First-principles data

Crystal & Space group & Case & experimental value & Theory & Result \\
\hline
ilmenite FeTiO3 & R-3 & - & density = 4.72 g/cm³ (ilmenite, from specific gravity) & r2SCAN & density ρ 4.91 g cm⁻³; formation energy with respect to competing phases 28 meV per atom; E_coh per atom 6.12 eV per atom \\
CsBe2I5 & P31m & - & - & r2SCAN & density ρ 4.25 g cm⁻³; formation energy with respect to competing phases 6 meV per atom; E_coh per atom 2.79 eV per atom \\
CuLaO2 & P63/mmc, No. 194 & temperature: 300, grain: 1000 & - & r2SCAN & κL,c(300 K) from DFT (r2SCAN) + phonon BTE 15.80 W/(m K) \\
TlSn2Br5 & Pna21 & (111) surface & - & r²SCAN+rVV10 & surface energy γ 0.21 J m-2 \\
SnAl2ZnN4 & I-4, No. 82 & - & - & r²SCANh & computed Eg 2.97 eV \\
Nb3C2Se & P-6m2, No. 187 & - & - & a learned potential, on a structure that the potential relaxed and DFT didn't & volume after relaxation with a machine-learning interatomic potential instead of DFT 13.03 A^3/atom; E_f (MLIP energy and geometry, not DFT-relaxed) -0.691 eV per atom; MLIP energy above competing phases (MLIP-relaxed structure, no DFT relaxation) 127 meV per atom \\
Zr3B2N2 & R3m, No. 160 & - & - & r2SCAN & cell volume per atom 11.4 A^3/atom \\
ZrBaPo3 & Pnma, No. 62 & - & - & r²SCAN+rVV10 & E_form -1.17 eV per atom \\
Nb2TiTe6 & P-31m, No. 162 & - & - & r²SCAN+rVV10 & cell volume per atom 27.2 A^3/atom \\
SnBi3Ba4O12 & R-3, No. 148 & - & - & r²SCAN+rVV10 & E_form -2.18 eV per atom \\
TaLaO4 & C2/c, No. 15 & window: 50 200 & TaLaO4 (P21/c): highest zone-centre phonon = 832 cm⁻¹ (polycrystal, 97.5% dense, infrared reflectivity fit) & r2SCAN & strongest IR peak position (50–200 cm⁻¹) 128 cm^-1; maximum IR mode intensity (50–200 cm⁻¹) 717 km/mol per formula unit; volume-normalized sum of IR mode intensities from 50 to 200 cm⁻¹ 14.11 km/mol per Å³; fraction of the full-spectrum IR intensity in the strongest line between 50 and 200 cm⁻¹ 11 %; frequency of the highest optical mode at q = 0 neglecting LO–TO splitting 803 cm^-1 \\
YGeTe3 & Cmc21, No. 36 & temperature: 300, mass of: Ge, mass: 207.0 & - & Boltzmann equation in r²SCAN+rVV10, with Ge's mass set to 207 & relative coherence contribution to the lattice thermal conductivity at 300 K (BTE, r2SCAN, one element's mass changed) 2.70 %; four-phonon contribution to the total scattering rate of heat-carrying phonons at 300 K with one element's mass modified (BTE, r2SCAN) 7.1 %; phonon mean free path at 50% cumulative lattice thermal conductivity at 300 K (BTE, r2SCAN, one element's mass changed) 86.5 nm; lattice thermal conductivity along the a axis at 300 K from the Boltzmann transport equation in r2SCAN with the atomic mass of one element changed 3.38 W/(m K); phonon thermal conductivity along the b axis at T = 300 K from r²SCAN Boltzmann transport calculations with the mass of one atomic species modified 3.42 W/(m K); c-axis lattice thermal conductivity at 300 K from the Boltzmann transport equation in r2SCAN with the atomic mass of one element altered 0.91 W/(m K) \\
Li2Hf6CON6 & Fm-3m & - & - & r²SCAN, from the optical spectrum & ωp,intra 5.14 eV \\
MgSi5C5 & P3m1, No. 156 & - & - & r2SCAN & formation energy with respect to competing phases 42 meV per atom \\
Sc3Se2S2 & C2/m, No. 12 & - & - & r²SCAN, at 300 K with vibrations & equilibrium volume at 300 K (r2SCAN + phonons) 21.56 A^3/atom \\
GeAs2Te2 & R-3m, No. 166 & - & - & r²SCAN+rVV10 & E_form 0.07 eV per atom \\
PtOs6NiLa4 & R-3m, No. 166 & - & - & r2SCAN & net spin moment 0.00 μ_B/atom \\
SnAg3Ge3SiP6 & I222, No. 23 & - & - & r²SCAN+rVV10 & cell volume per atom 20.1 A^3/atom \\
MnCaSb3 & Pbcm, No. 57 & (010) slab & - & r2SCAN & surface energy γ 0.58 J m-2 \\
HfGeAs & P4/nmm, No. 129 & - & - & phonons alone in r²SCAN, at 300 K & mean free path of conduction electrons at 300 K with the r2SCAN meta-GGA 8.6 nm \\
BaSr2SnS4 & Cm & - & - & r²SCAN+rVV10 & shear elastic modulus 21 GPa; Young's modulus E 55 GPa \\
Ca2Mg(CO3)3 & Cc & - & - & r2SCAN & compression modulus 79 GPa \\
HgCd2SeS2 & P3m1 & bands: hse06, direction: fastest, kelvin: 300, field: 100, length: 50 & - & ensemble Monte Carlo (on r²SCAN's valleys corrected by HSE06) & peak drift velocity vp of electrons 2.17 10⁷ cm/s; applied field needed to bring electrons to 90% of their highest drift velocity 19 kV/cm; electron v_avg from x = 0 to 50 nm under an applied field of 100 kV/cm 4.11 10⁷ cm/s; μe along the field (Monte Carlo) 1300 cm² V⁻¹ s⁻¹ \\
V4Nb2Si5 & Ibam, No. 72 & - & - & r2SCAN & cell volume per atom 13.6 A^3/atom \\